First-principles data

Experimentally, Mo0.5W0.5Se2 (monolayer, P63/mmc) has an optical gap of 1.57 eV (monolayer, 300 K, photoluminescence). With PBE+D3(BJ), we obtain for MoWSe4 (space group Pmma) a computed VBM–CBM gap of 0.8 eV.

With PBEsol, we obtain for Zn8PdV3 (space group P4/mmm) (remark: not the ground state; doubtful) a DOS near EF (about ±0.4 eV) of 0.653 states/eV per atom, a spin polarization near EF of 14.28 % and a maximum atom-resolved spin moment of 1.541 μB.

With GFN1-xTB (tight binding), we obtain for Si2GeSn (space group P3m1) (-3% uniaxial strain parallel to [11-20]) an atomic volume of 24 Å3/atom.

With PBEsol, we obtain for NbVO4 (space group Pmma) (NSP calculation) (remark: doubtful: the average over energy may be far from the value at the Fermi level itself, and can even change the other way) a DOS near EF (about ±0.4 eV) of 0.459 states/eV per atom.

With PBEsol, we obtain for L12 Co3Ti a lowest zone-center optical phonon frequency (negative if imaginary) of 202.4 cm^-1.

With MACE-MPA-0 (machine-learned potential), we obtain for NbSiO4 (space group Cmmm) a formation energy of -2.6 eV/atom.

With PBEsol, we obtain for Al3Ga2As5 (space group R3m) an electron effective mass of 0.07 m0.

Calculations on ZnTi6Sb (space group P-6m2) (at 7.5 GPa) with r2SCAN yield a DOS near EF (about ±0.2 eV) of 0.709 states/eV per atom.

Calculations on Sr2OI2 (space group Cmmm) with r2SCAN (remark: doubtful) yield an orientationally averaged effective hole mass (harmonic average) of 0.569 m0.

Calculations on HfZr3O8 (space group Amm2) (-1% biaxial strain in the (001) plane) with PET-MAD-S 1.6+D3(BJ) (machine-learned potential) yield an atomic volume of 11 Å3/atom.

With rVV10, we obtain for Mo3WTe8 (space group P-6m2) (+1% uniaxial strain parallel to [1-100]) a computed smallest valence-to-conduction band gap at the same k-point of 0.829 eV.

Calculations on a freestanding sheet of WTe2 with HSEsol (remark: doubtful: the step to a band edge, which was taken from another method's bands, may not hold here) yield a computed smallest valence-to-conduction band gap at the same k-point of 1.740 eV.

With PBE, we obtain for ZnCd3S2Se2 (space group Pm) (-1.5% uniaxial strain parallel to [010]) a distance from selenium to the furthest atom in its first coordination sphere of 2.668 Å and an average Poisson strain of 0.480 %.

Experimentally, Ca (fcc, Fm-3m) has a band gap of 0 eV (a metal, no gap). With PBEsol, we obtain for Ca (space group I4/mmm) a computed VBM–CBM gap of 0.0 eV.

With GW (G₀W₀@PBE), we obtain for SnGeO4 (space group I-4m2) (+2.4% uniaxial strain parallel to [001]) a computed VBM–CBM gap of 2.4 eV.

Calculations on Zr3CN2 (space group C2/m) (+3% strain along [100], no Poisson relaxation) with PBE yield a DOS near EF (about ±0.4 eV) of 0.305 states/eV per atom, an elastic strain energy of 14.55 meV/atom and a uniaxial stress (+ tensile, − compressive) of 12.25 GPa.

With PBE, we obtain for Zr2VN3 (space group C2/m) a DOS near EF (about ±0.4 eV) of 0.390 states/eV per atom and a maximum atom-resolved spin moment of 1.687 μB.

With r2SCAN, we obtain for ZrCs2F4Br2 (space group P4/mmm) a formation energy of -2.7 eV/atom.

Calculations on ZnCdHgTe3 (space group P3m1) with PBE+D3(BJ) yield an atomic volume of 33 Å3/atom.

Calculations on GeBiSbSe4 (space group I-4m2) with PBEsol yield an atomic volume of 26 Å3/atom.

With PBE, we obtain for cubic WNaO3 (remark: doubtful) a DOS near EF (about ±0.2 eV) of 0.202 states/eV per atom.

Calculations on Ga3AlP3As (space group Cm) (-1.5% biaxial strain in the (001) plane) with GFN1-xTB (tight binding) yield an elastic strain energy of 3.736 meV/atom and a half-trace of the in-plane stress tensor (compression negative) of -1.804 GPa.

With PBEsol, we obtain for Al6Se7 (space group P21/m) (on the lattice of In6Se7) a computed VBM–CBM gap of 0.4 eV.

Calculations on W2Hf2S3Te5 (space group Pm) with PBE (remark: doubtful: it includes the strain energy of another functional's geometry) yield a formation energy of -0.6 eV/atom.